When CrCl3 (R-3c) is calculated with mTASK, the net spin moment is 0.00 μB per atom. As measured, CrCl3 (R-3) has a saturation moment per atom of 0.72 μB (in a saturating field, magnetometry).

We ran PBEsol on Ga2Ir2Gd (I4/mmm) and found that its net spin moment is 1.42 μB per atom.

When hexagonal FeGe (P6/mmm) (under uniaxial strain of -1.2% in the [1-100] direction) is calculated with HSE06, the net spin moment is 1.34 μB per atom. As measured, unstrained FeGe (B20, P213) has a saturation moment per atom of 0.5 μB (bulk, field-saturated helimagnet).

We ran PBEsol on Sn2Pr2O5S2 (I4/mmm) (at the lattice parameters of Pr2Ti2O5S2) and found that its net spin moment is 0.36 μB per atom.

When MnPtCaSi2 (I-4m2) is calculated with r²SCAN, the net spin moment is 0.69 μB per atom.

We ran r²SCAN on AuFe (P4/nmm) and found that its net spin moment is 1.49 μB per atom.

We ran r²SCAN on NiRu3Mo2 (P-6m2) (applied [11-20]–[1-100] shear of +2.25%) and found that its net spin moment is 0.13 μB per atom.

When Co2RhAl (P4/mmm) is calculated with HISS, the net spin moment is 1.00 μB per atom.